compound; space group; case; theory; remark; result; observed
alpha-SnS; Pnma; -; HSE; -; "calculated largest spacing between adjacent energy levels near the Fermi level 1.396 eV; calculated electronic gap between occupied and empty levels 1.396 eV"; band gap = 1.01 eV (powder, diffuse reflectance spectroscopy)
triclinic Cu3Ta2O8; P-1; -; GGA-PBEsol; not the ground state; E_form -1.8 eV/atom; -
CoNi2Al4; R-3m; (0001) surface, 19.4 Å film; HSE; -; density of states within about 0.2 eV of the Fermi energy 0.129 states/eV per atom; -
monoclinic YWN3; C2/m; -; GGA-PBEsol; without LO-TO splitting; highest optical phonon frequency at Γ 922 1/cm; -
Cs2Ga3; I4/mmm; (101) surface, 11.6 Å film; r²SCAN; -; "average nearest-neighbor distance 3.028 Å; z_max − z_min of the slab's atomic positions 12.37 Å; shortest interatomic distance d_min 2.515 Å"; -
Ba3SrPo4; Pm-3m; -; HSE; -; elastic-constant Debye temperature T_D 152.1 K; -
Y8Ti; I4/mmm; (101) surface, 8.8 Å film; r²SCAN; -; "average nearest-neighbor distance 3.100 Å; z_max − z_min of the slab's atomic positions 7.732 Å; shortest interatomic distance d_min 2.769 Å"; -
Au3Cu; Pm-3m; Bi substituting for Au, 1 in 24; PET-OMat-S (machine-learned potential); -; substitution energy E_sub 0.8 eV; -
hexagonal Ca2RhIn3 (10-10) surface; P6_3/mmc; 10.2-Å-thick slab; r²SCAN; -; γ_surf 0.8 J m-2; -
Sc2IrCrO8; Cmmm; -; rSCAN; -; "density of states within about 0.4 eV of the Fermi energy 0.312 states/eV per atom; spin polarization around the Fermi energy 59.07 %; maximum spin magnetic moment on a single atom 1.642 Bohr magnetons"; -
SnPb2Cd2S5; Cm; -; MS-PBEl; doubtful: it includes the strain energy of another functional's geometry; Pb3Cd2S5–Sn3Cd2S5 mixing energy (C2/m endmembers as reference) -1.670 meV atom⁻¹; -
trigonal MgZn7S4Se4; P3m1; neutral Li at an interstitial site (Li_i), vs. pure elements, 48 atoms/cell; HSE; doubtful: it includes the strain energy of another functional's geometry; E_form 1.2 eV; -
monoclinic AlInGa4Te3S3; Cm; -; PET-OMat-S+D3(BJ) (machine-learned potential); -; V/N 26 Å³ per atom; -
KH2N; P21212; neutral N vacancy, 32-atom cell, from the pure elements; r²SCAN; -; E_form 2.8 eV; -
orthorhombic CaGe2O5; Pbam; -; r²SCAN; -; "calculated largest spacing between adjacent energy levels near the Fermi level 3.671 eV; calculated electronic gap between occupied and empty levels 3.671 eV"; -
alpha-titanium trichloride; -; isolated sheet, 2 monolayers; r2SCAN+D3(BJ); -; "vertical height h between the lowest and highest atoms 8.631 Å; mean spacing of neighbouring layers 5.852 Å"; -